[r²SCAN] Bi₇Ga₁₆MnS₃₂ (I4) (remark: the magnetic order is undecided): magnetic moment = 0.07 μ_B/atom
[r²SCAN] N₂O₁₁Sr₂Ti₆ (Cm): shear modulus G = 68 GPa, Young's modulus E = 177 GPa
[r²SCAN] Co₄Fe₇Ga (Cmmm), (010) face: specific surface energy = 2.49 J/m²
[r²SCAN] MnPt₂Ta (P4/mmm), neutral Mn vacancy (V_Mn), manganese-rich environment: formation energy = 2.24 eV
[DD-r²SCANH with spin-orbit coupling] defect chalcopyrite CdGa2Se4 (I-4): calculated band gap = 2.65 eV; vs experiment: band gap = 2.43 eV
[r²SCAN] BeLiPd₂ (Fm3̄m), (331) face: vacuum work function = 3.74 eV
[r²SCAN] Ba3ZnAl4 (Pmmn), (110) surface: vacuum work function = 2.22 eV
[r²SCAN] MgO₆Ta₂ (P4₂/mnm): magnetic moment = 0.00 μ_B/atom
[r²SCAN] orthorhombic La2CoO4 (Cmce), (111) surface: specific surface energy = 1.00 J/m²
[r²SCAN+rVV10] In₃₁Sb₃₂Zr (P4̄3m): formation enthalpy = -0.19 eV atom⁻¹
[r²SCAN+rVV10] Cl₃MgTl (Pnma), (100) face: specific surface energy = 0.41 J/m²
[r²SCAN] GeLaPd (P6₃/mmc), (101̄2) face: specific surface energy = 1.04 J/m²
[r²SCAN+U+rVV10] La₄O₈Sn (C2/m): cell volume per atom = 16.9 A^3/atom
[r²SCAN] Pt₇Sc₃Si₄ (C2/m), interstitial He (Heᵢ) (remark: in a cell of 28 atoms): interstitial helium binding energy = -2.05 eV, change in cell volume induced by one extra helium atom = 6.5 Å3
[r²SCAN] TeZr₂ (Pnma): calculated band gap = 0.00 eV
[r²SCAN] K3Mg2F7 (I4/mmm), (001) surface: specific surface energy = 0.23 J/m²
[r²SCAN] Cu₃Sn (P6₃/mmc): logarithmic average phonon frequency ω_log in r2SCAN = 11.2 meV, λ⟨ω²⟩ (r2SCAN) = 60 meV²
[r²SCAN] MoN₂Y (P6₃/mmc): magnetic moment = 0.00 μ_B/atom
[r²SCAN+U] FeNi₇O₄₈Ta₁₆ (C2/m): formation enthalpy = -2.80 eV atom⁻¹
[r²SCAN] Co₄TiZr (F4̄3m), (211) face: specific surface energy = 2.48 J/m²
[a search for surface states (r²SCAN)] AsCd₂P₃Si₂ (C2) (remark: may differ on a face or cut of like energy): calculated extent of unoccupied surface states into the band gap = 0.39 eV, calculated energy by which filled surface states extend into the bandgap = 0.00 eV, calculated combined extension of occupied and unoccupied surface states into the gap = 0.39 eV
[r²SCAN] AgC₂₇Si₂₆ (F4̄3m), (111) face: specific surface energy = 3.34 J/m²
[HSE] cubic O₃PbTi: calculated smallest direct gap = 2.73 eV, calculated band gap with SOC = 2.68 eV, ρ = 8.34 g/cc, energy relative to competing phases = 46 meV atom⁻¹; vs experiment: O3PbTi (P4mm): density = 7.9 g/cm³ (single crystal)
[r²SCAN+rVV10] NiTi₃Zn₂ (P3̄m1), (101̄2) face: vacuum work function = 4.23 eV